InAl2N3 in P-3m1, +1.6% uniaxial strain along [11-20], other dimensions held by HSE06 hybrid DFT -> calculated bandgap energy 3.6 eV
Ta₂Si in #164 by GGA-PBEsol -> calculated bandgap energy 0.0 eV [experiment: Ta2Si (I4/mcm): band gap 0 eV (metallic, no gap)]
V₃P in #223 by HSE06 hybrid DFT -> calculated bandgap energy 0.0 eV
Zr2HfGa5 in I4mm by vdW-DF3-opt1 -> calculated bandgap energy 0.0 eV
ZrHfO₄ in #11 by HSE06 hybrid DFT -> calculated bandgap energy 6.1 eV
In₂YNaBr₆ in #146, shear strain of +5.4% between the [0001] and [112̄0] directions by HISS -> calculated bandgap energy 4.5 eV
Nb₂InLuO₈ in #8 by DFT-LDA -> calculated bandgap energy 3.4 eV
antimonselite (Sb₂Se₃) by DFT-LDA -> calculated bandgap energy 0.6 eV [experiment: band gap 1.2 eV (orthorhombic)]
In₅P₂As₃ in #8 by GGA-PBEsol -> calculated bandgap energy 0.0 eV [experiment: In5P2As3 (alloy, F-43m): band gap 0.79 eV (film, 77 K, photoluminescence)]
Lu₂O₂S in #164 by WC -> calculated bandgap energy 2.9 eV [experiment: band gap 4.48 eV (powder, diffuse reflectance)]
BiCdSrNa in #216 by HSE06 hybrid DFT (remark: doubtful: the gap is so narrow that the bands may be crossed or inverted) -> calculated bandgap energy 0.1 eV
Y2Tl2SSe3 in P3m1 by ωB97X -> calculated bandgap energy 5.7 eV
HgBaSe₂ in #38, -1% [100] uniaxial strain by Hartree-Fock -> calculated bandgap energy 7.5 eV [experiment: unstrained HgBaSe2 (Pmc21): band gap 1.56 eV (optical diffuse reflectance spectroscopy)]
IrBaGe in #129, (001) plane strained biaxially by +3% by WC -> calculated bandgap energy 0.0 eV
NbRh2 in Fd-3m by HSE06 hybrid DFT -> calculated bandgap energy 0.0 eV
GeH₃Cl in #36, at p = 4 GPa by HSE06+D3 -> calculated bandgap energy 5.9 eV